Computed values

formula; symmetry; system; measured; theory; remark; result
Ag2GeS3; Cmc21; +2.4% biaxial strain in the (100) plane, other dimensions held; -; GGA-PBEsol; doubtful: the gap is so narrow that the bands may be inverted; CBM effective mass 0.09 m₀
SnPtS4; P-4m2; +1% uniaxial strain along [001]; -; GGA-PBEsol; -; theoretical electronic band gap 1.3 eV
trigonal MoZrSeTe₃; P3m1; -; -; rVV10; -; near-Fermi-level density of states (DOS, window half-width ≈ 0.4 eV) 0.375 states/eV per atom
VCoGe; F-43m; -; -; PET-OMat-S (machine-learned potential); -; bulk modulus B 164 GPa
Ca3SiO; Pnma; -2.25% uniaxial strain along [100]; unstrained Ca3SiO (Pnma): volume = 20.98 Å³/atom (diffraction); r²SCAN; -; atomic volume 21 Å³ per atom
monoclinic CaFeRhP₂; C2; -; -; r2SCAN-L; -; near-Fermi-level density of states (DOS, window half-width ≈ 0.4 eV) 0.499 states/eV per atom
triclinic C₆F₈O₄; P1̄; +3% uniaxial strain along [100], other dimensions held; -; B3PW91; -; theoretical min. direct gap 4.924 eV
monoclinic NaTaI₆; C2/m; -; -; r2SCANh; -; theoretical min. direct gap 1.885 eV